First-principles data

Compound; Symmetry; measured; Theory; Remark; Calculated VBM–CBM gap [eV]
intermetallic Ti4MnPd; No. 123; -; DFT-r2SCAN; -; 0.00
C12H14N2O2S4; No. 14; -; DFT-HSE06; -; 2.05
Cs2PaSeI5; I4mm; -; DFT-HSE06; -; 2.61
AuIn5Te8 (gold indium telluride); No. 111; AuIn5Te8 (alloy, P-42c): band gap = 0.77 eV (UV-vis absorption); DFT-HSE06; -; 0.94
orthorhombic SiAs2; Pbam; -; DFT-HSE06; -; 1.50
HfFeCoB2 (hafnium iron cobalt boride); No. 119; -; DFT-r2SCAN; -; 0.00
PrErS3; P21/m; -; DFT-HSE06; 4f levels left out; 1.40
CsLaBeSe3 (cesium lanthanum beryllium selenide); No. 63; -; DFT-HSE06; -; 3.08
Sr2ZnSbAs; Cmc21; -; DFT-HSE06; -; 0.71
C16H22N2O4S; P1; -; DFT-HSE06; -; 2.52
BiAlF6 (bismuth aluminum fluoride); No. 148; -; DFT-HSE06; -; 7.07
Heusler Ru2FeSi; -; -; DFT-HSE06; -; 0.00